crystal, space group, case, theory, remark, result, observed
ordered InSe2.5S0.5, P1, +2% axial strain in the [001] direction, rVV10, -, strain energy per atom 1.028 meV atom⁻¹; longitudinal stress in uniaxial tension (+) or compression (−) 0.574 GPa, -
dinickel boride, I4/mcm, "+2% biaxial strain parallel to (001), zero out-of-plane strain", HSE03, -, average DOS within approximately ±0.2 eV of the Fermi level 0.438 states/eV per atom; strain energy per atom 13.30 meV atom⁻¹; mean in-plane stress σ_∥ (positive = tensile) 11.73 GPa, -
La2O3, R-3, -, DFT (PBEsol), -, polycrystalline shear modulus in the Voigt-Reuss-Hill approximation 45.74 GPa; Young's modulus (Voigt–Reuss–Hill average) 118.0 GPa; relative energy vs. the P-3m1 polymorph 99.63 meV atom⁻¹; Poisson's ratio (Hill) 0.289; longitudinal wave speed c_L in a polycrystal 5.137 km/s, -
MoPt3Cu2, P4/mmm, -, EAM (force field), -, polycrystalline shear modulus in the Voigt-Reuss-Hill approximation 48.13 GPa; Young's modulus (Voigt–Reuss–Hill average) 133.4 GPa; C11 297.6 GPa; C12 123.7 GPa; C13 177.4 GPa; C33 207.8 GPa, -
rhombohedral lanthanum iron oxide, -, under 5 GPa pressure, r2SCAN meta-GGA, -, volumetric strain -3.733 %, -
BeAl2SiN4, I-42m, -, r2SCAN meta-GGA, doubtful, harmonic average of the effective mass of holes over crystal directions 0.725 m_0, -
LaY2Cu, P4mm, -, r2SCAN+SOC, -, calculated E_gap 0.00 eV, -
ordered AsSbS1.5Se1.5, R3m, -, r2SCAN+D3(BJ), -, enthalpy of formation -0.17 eV per atom, -
ordered CdSe0.25Te0.75, I-42m, -, DFT (PBEsol), doubtful, ε_∞ (isotropic average) 8.977; n_∞ (orientational average) 2.996, -
Sc2Ru3Sn, P-3m1, -, PET-OMat-S (machine-learned potential), -, B_0 154 GPa, -
Sc2HfLi, P4/mmm, -, HSE06 hybrid DFT, -, enthalpy of formation 0.08 eV per atom, -
Ti4NbCo, P4/mmm, +2.25% shear strain between [001] and [100], PBEsol+DMFT, -, largest long-lived d-shell local moment in the paramagnetic state 0.313 Bohr magnetons; instantaneous d-shell moment (maximum over sites) 1.782 Bohr magnetons; mass enhancement factor 1.265, -
ordered In0.25Ga0.75P0.25As0.75, Amm2, -, r2SCAN meta-GGA, -, lattice constant a 4.044 Å; b lattice parameter 8.102 Å; lattice parameter c 11.48 Å; density 5.119 g/cc; ⟨d_NN⟩ 2.459 Å, -
Al4As3Bi, P-43m, -, MACE-MPA-0 (machine-learned potential), -, average volume per atom 25.4 Å³/atom, -
mercuric cyanamide, P21/c, -, r2SCAN+rVV10, -, average volume per atom 15.0 Å³/atom, volume = 15.25 Å³/atom (diffraction)
BeCdO2, I-42d, under 3 GPa pressure, PBEsol+D3(BJ)-ATM, -, lowest zone-centre optic mode frequency (negative when imaginary) 118.6 cm^-1; ε_∞ (isotropic average) 4.736; n_∞ (orientational average) 2.176; double refraction (n_e − n_o) -0.013, -